Computed values

Within HSE, a (110)-oriented surface of tetragonal Ag5Pt4 (space group I4/mmm, No. 139) (t_film = 12.0 Å) is found to have an electronic density of states near the Fermi level (within about 0.2 eV) of 0.366 states/eV per atom. Within TASK, monoclinic NiPd3Ge4 (space group Pm, No. 6) is found to have an electronic density of states near the Fermi level (within about 0.4 eV) of 0.281 states/eV per atom. An isolated sheet of trigonal MnTe2 (space group P-3m1, No. 164) (layer number N = 1) was studied in rVV10, where its electronic density of states near the Fermi level (within about 0.2 eV) equals 0.589 states/eV per atom, its spin polarisation in the vicinity of the Fermi level equals -29.16 %, its maximum local spin moment equals 2.853 Bohr magnetons, its areal magnetocrystalline anisotropy energy density of the film (easy axis positive) equals 0.801 mJ/m² and its atomic orbital magnetic moment (most magnetic element) equals 0.071 Bohr magnetons. Within HSE, Pb-site Sb (site 2 of 4) in monoclinic SnCd2Pb4Te7 (space group Cm, No. 8) (1 of 12 replaced) is found to have a substitution energy of 1.29 eV. Within r2SCAN+rVV10, Se-site Bi (next to 1 Ca, 4 Mg and 1 Mn) in orthorhombic MnMg2CaSe4 (space group Fmmm, No. 69) (1 of 16 replaced) is found to have a net μ_spin per cell of 1 Bohr magnetons and a maximum local spin moment of 4.488 Bohr magnetons. A (110)-oriented surface of tetragonal SnIn (space group I41/amd, No. 141) (t_film = 5.1 Å) was studied in DFT-LDA, where its electronic density of states near the Fermi level (within about 0.2 eV) equals 0.525 states/eV per atom. Within r2SCAN+D3(BJ)-ATM, a neutral Ta-on-V antisite in Ta2V3W (space group R-3m) (24-atom cell, from the pure elements) is found to have a defect formation enthalpy ΔH_f of 0.58 eV. Within PET-MAD-S 1.6 (machine-learned potential), rhombohedral Ag5CuSn6 (space group R-3, No. 148) (remark: doubtful: the cell and its end members may not have kept one structure) is found to have an E_mix (ref. SnCu and SnAg, both P63/mmc) of 2.938 meV/atom. Within r²SCAN, Sb-site Sn in a sheet of SbSe2 (1 of 12 replaced) is found to have an electron work function of 5.44 eV. rhombohedral SnSSe (space group R3m, No. 160) was studied in GW (G0W0 from r2SCAN), where its calculated largest energy gap near the Fermi level equals 1.426 eV and its calculated energy separation between the highest filled and lowest empty states equals 1.426 eV. In experiments on SnSSe (alloy, P-3m1), the band gap is 1.59 eV (nanostructure, diffuse reflectance). Within HISS, a (100)-oriented surface of orthorhombic Cd3Mg2Te5 (space group Imm2, No. 44) (t_film = 9.2 Å) is found to have an EA of 3.35 eV. Within GGA-PBEsol, P substituting for S (site 1 of 3) in BeLa3LuS7 (space group P63) (1 in 14) is found to have a maximum local spin moment of 0.254 Bohr magnetons. Within rVV10, monoclinic TaZrHfTe6 (space group Cm, No. 8) is found to have a mean atomic volume of 30.2 Å³/atom. Within HSE, monoclinic CuAl2 (space group P21/m, No. 11) (remark: doubtful: it includes the strain energy of another functional's geometry) is found to have a formation energy of -0.07 eV per atom. Measurements on CuAl2 (I4/mcm) find a formation enthalpy of -9.75 kcal/mol (298 K). orthorhombic Ag2Sc2Sr2Te3Se3 (space group Amm2, No. 38) was studied in r2SCAN+rVV10, where its effective mass of electrons equals 0.72 mₑ. monoclinic SnCoLi2S4 (space group Pc, No. 7) was studied in r2SCAN+rVV10, where its calculated largest energy gap near the Fermi level equals 1.553 eV and its calculated energy separation between the highest filled and lowest empty states equals 1.553 eV. Experimentally, it has a band gap of 2.42 eV (monoclinic). A (100)-oriented surface of tetragonal NiIrSr2O6 (space group I4/m, No. 87) (t_film = 5.5 Å) was studied in r²SCAN, where its γ_surf equals 1.34 J/m2. trigonal AlGa2PAs2 (space group P3m1, No. 156) was studied in TASK, where its calculated largest energy gap near the Fermi level equals 2.069 eV and its calculated energy separation between the highest filled and lowest empty states equals 2.069 eV. A (110)-oriented surface of tetragonal InBN2 (space group I-42d, No. 122) (t_film = 6.3 Å) was studied in SevenNet-0+D3(BJ) (machine-learned potential), where its γ_surf equals 1.03 J/m2. Hf4Ti2OsRu (space group P4/mmm) was studied in r²SCAN, where its lattice parameter a equals 3.220 angstrom, its unit cell dimension c equals 7.077 angstrom, its mass per unit volume equals 12.46 g cm⁻³, its nearest-neighbor distance averaged over all atoms equals 2.838 angstrom, its mean separation ⟨d⟩ between ruthenium and its 8 closest neighbors equals 2.790 angstrom and its mean separation ⟨d⟩ between osmium and its 8 closest neighbors equals 2.790 angstrom. Rh-site Cu (site 2 of 2) in tetragonal AlRh6V (space group P4/mmm, No. 123) (1 of 24 replaced) was studied in GGA-PBEsol, where its electronic density of states near the Fermi level (within about 0.4 eV) equals 0.825 states/eV per atom. Zn-site Hg (next to 3 S and 1 Te) in rhombohedral Zn4SSeTe2 (space group R3m, No. 160) (1 of 16 replaced) was studied in r²SCAN, where its substitution energy equals 0.93 eV. tetragonal Tl2FrCl3 (space group I4/mmm, No. 139) was studied in GGA-PBEsol, where its calculated E_gap equals 2.99 eV. A neutral Gd vacancy in rhombohedral GdKS2 (space group R-3m, No. 166) (periodic cell with 28 atoms) was studied in GGA-PBEsol, where its mean radial shift ⟨Δr⟩ of the defect's first neighbours (negative if inward) equals 0.178 angstrom and its largest atomic shift in the host crystal equals 0.195 angstrom. A (11-20)-oriented surface of rhombohedral MoZr2HfC4 (space group R3m, No. 160) (t_film = 4.8 Å) was studied in N12, where its electron work function equals 3.34 eV. Mg2VI6 (space group P-31m) was studied in HSE12, where its total magnetic moment per atom equals 0.33 μB per atom. A (101)-oriented surface of tetragonal PdCoTi4 (space group P4/mmm, No. 123) (t_film = 11.4 Å) was studied in r²SCAN, where its electronic density of states near the Fermi level (within about 0.2 eV) equals 0.816 states/eV per atom, its spin polarisation in the vicinity of the Fermi level equals 10.58 % and its maximum local spin moment equals 1.232 Bohr magnetons. A (001)-oriented surface of monoclinic AuAsTe (space group C2/m, No. 12) (t_film = 19.7 Å) was studied in DFT-LDA, where its electron work function equals 4.40 eV. Within r²SCAN, Hf-site Lu in tetragonal Hf2Ge (space group I4/mcm, No. 140) (1 of 16 replaced) is found to have an electronic density of states near the Fermi level (within about 0.4 eV) of 0.451 states/eV per atom. Within DFT-LDA, a (0001)-oriented surface of rhombohedral InAg4 (space group R-3m, No. 166) (t_film = 11.7 Å) (remark: doubtful) is found to have an electronic density of states near the Fermi level (within about 0.2 eV) of 0.371 states/eV per atom. Within HSE03, a neutral Zr antisite on the Te site (next to 2 Ti and 1 Zr) in a sheet of TiZr2Te6 (periodic cell with 27 atoms) (remark: doubtful) is found to have an electron work function of 4.77 eV. A (0001)-oriented surface of rhombohedral GeSi5 (space group R32, No. 155) (12.7 Å layer with hydrogen surface passivation) was studied in r²SCAN, where its surface formation energy with respect to the bulk and H2 molecules equals 0.166 J/m2.